First-principles data

Sr4FeSbO8 (space group Cmmm), neutral Sr vacancy (site 2 of 2), 28-atom cell; HSE06 (remark: not the ground state); computed widest band gap in the vicinity of the Fermi level: 1.355 eV; computed E<sub>gap</sub> (HOMO-LUMO): 1.355 eV; total magnetic moment per cell: 8 μ_B; highest spin moment of any atom: 3.477 μ_B
wolframite-type GaTaO<sub>4</sub>, rhodium dopant on a gallium site (Rh<sub>Ga</sub>), 1 in 4; HSE06; computed widest band gap in the vicinity of the Fermi level: 3.461 eV; computed E<sub>gap</sub> (HOMO-LUMO): 3.461 eV; vs experiment: undoped GaTaO4 (P2/c): band gap = 4.61 eV (powder, diffuse reflectance)
In<sub>6</sub>N<sub>5</sub>As (space group #157); PBE0; computed widest band gap in the vicinity of the Fermi level: 0.979 eV; computed E<sub>gap</sub> (HOMO-LUMO): 0.979 eV
BaLa<sub>2</sub>O<sub>4</sub> (space group #63), neutral antisite lanthanum on the barium sublattice (La<sub>Ba</sub>), 28-atom cell; WC; computed widest band gap in the vicinity of the Fermi level: 2.405 eV; computed E<sub>gap</sub> (HOMO-LUMO): 0.000 eV
AgIn<sub>2</sub>Te<sub>3</sub>I (space group #1), neutral vacancy on the indium sublattice (V<sub>In</sub>) (next to 4 Te), 28-atom cell; HSE06; computed widest band gap in the vicinity of the Fermi level: 1.005 eV
SrPbCdO2Cl2 (space group Cm); HSE06; computed widest band gap in the vicinity of the Fermi level: 4.037 eV; computed E<sub>gap</sub> (HOMO-LUMO): 4.037 eV
InAl3PAs3 (space group Pm), neutral As vacancy (site 1 of 6), 32-atom cell; HSE06; computed widest band gap in the vicinity of the Fermi level: 0.828 eV; computed E<sub>gap</sub> (HOMO-LUMO): 0.000 eV
ordered In<sub>0.75</sub>Al<sub>0.25</sub>As (space group #121); HSE06; computed widest band gap in the vicinity of the Fermi level: 1.050 eV; computed E<sub>gap</sub> (HOMO-LUMO): 1.050 eV
Sr4Hf3TiO12 (space group P-1), neutral O vacancy (site 1 of 6), 40-atom cell; HSE06; computed widest band gap in the vicinity of the Fermi level: 3.375 eV; computed E<sub>gap</sub> (HOMO-LUMO): 0.784 eV
ordered In<sub>0.25</sub>Al<sub>0.75</sub>N (space group #38), neutral vacancy on the aluminum sublattice (V<sub>Al</sub>) (site 2 of 2), 32-atom cell; RS-DDH (remark: doubtful); computed widest band gap in the vicinity of the Fermi level: 1.005 eV
VGeO<sub>4</sub> (space group #82); HSE06 (remark: doubtful); computed widest band gap in the vicinity of the Fermi level: 2.790 eV
Yb2RuH6 (space group Fm-3m), neutral He interstitial, 36-atom cell; DD-PBE0 (remark: 4f levels left out); computed widest band gap in the vicinity of the Fermi level: 4.294 eV; computed E<sub>gap</sub> (HOMO-LUMO): 4.294 eV
Ga4GeSb2Se (space group I-42m), Bi substituting for Sb, 1 in 10; r2SCAN+D3(BJ)-ATM; computed widest band gap in the vicinity of the Fermi level: 0.296 eV; computed E<sub>gap</sub> (HOMO-LUMO): 0.296 eV
triclinic Ge6SSeTe4 (space group No. 1), Br atom occupying a Se lattice site, sublattice concentration 1/4; EV93; computed widest band gap in the vicinity of the Fermi level: 0.481 eV; computed E<sub>gap</sub> (HOMO-LUMO): 0.000 eV
orthorhombic ZnSiN<sub>2</sub> (space group #33), antimony dopant on a zinc site (Sb<sub>Zn</sub>), 1 in 8; HSE06; computed widest band gap in the vicinity of the Fermi level: 1.303 eV; computed E<sub>gap</sub> (HOMO-LUMO): 1.303 eV; total magnetic moment per cell: 1 μ_B; highest spin moment of any atom: 0.189 μ_B
CdCN<sub>2</sub> (space group #166); HSE12; computed widest band gap in the vicinity of the Fermi level: 4.117 eV; computed E<sub>gap</sub> (HOMO-LUMO): 4.117 eV
Rb<sub>2</sub>NiCl<sub>5</sub> (space group #107), sulfur dopant on a chlorine site (S<sub>Cl</sub>) (site 2 of 2), 1 in 20; HSE06; computed widest band gap in the vicinity of the Fermi level: 1.431 eV; computed E<sub>gap</sub> (HOMO-LUMO): 1.431 eV; total magnetic moment per cell: 5 μ_B; highest spin moment of any atom: 0.972 μ_B
CuAsO<sub>4</sub> (space group #15), nitrogen dopant on an oxygen site (N<sub>O</sub>) (site 2 of 2), 3.12% N; LC-ωPBE; computed widest band gap in the vicinity of the Fermi level: 7.755 eV; computed E<sub>gap</sub> (HOMO-LUMO): 7.755 eV; total magnetic moment per cell: 1 μ_B; highest spin moment of any atom: 0.794 μ_B
SnTeS<sub>4</sub>, tantalum dopant on a tin site (Ta<sub>Sn</sub>) in a sheet, 1 in 12; r²SCAN; computed widest band gap in the vicinity of the Fermi level: 0.458 eV; computed E<sub>gap</sub> (HOMO-LUMO): 0.339 eV
Sc2S3 (space group R-3c), In substituting for Sc, 1 in 16; DD-r2SCANH; computed widest band gap in the vicinity of the Fermi level: 2.608 eV; computed E<sub>gap</sub> (HOMO-LUMO): 2.608 eV; vs experiment: undoped Sc2S3 (Fddd): band gap = 2.8 eV
BeZnS<sub>2</sub> (space group #115), tellurium dopant on a sulfur site (Te<sub>S</sub>), 1 in 16; DD-PBE0; computed widest band gap in the vicinity of the Fermi level: 3.822 eV; computed E<sub>gap</sub> (HOMO-LUMO): 3.822 eV
tetradymite (Bi<sub>2</sub>Te<sub>2</sub>S); HSE06+D3(BJ); computed widest band gap in the vicinity of the Fermi level: 0.549 eV; computed E<sub>gap</sub> (HOMO-LUMO): 0.549 eV; vs experiment: band gap = 0.22 eV (polycrystal, from the Seebeck coefficient against temperature)
ordered AgInS<sub>1.5</sub>Se<sub>0.5</sub> (space group #5); DD-RSH-CAM; computed widest band gap in the vicinity of the Fermi level: 1.746 eV; computed E<sub>gap</sub> (HOMO-LUMO): 1.746 eV
Sc<sub>4</sub>Al<sub>4</sub>SO<sub>11</sub> (space group #1), middle pair; r2SCAN+D3(BJ); computed widest band gap in the vicinity of the Fermi level: 4.087 eV; computed E<sub>gap</sub> (HOMO-LUMO): 4.087 eV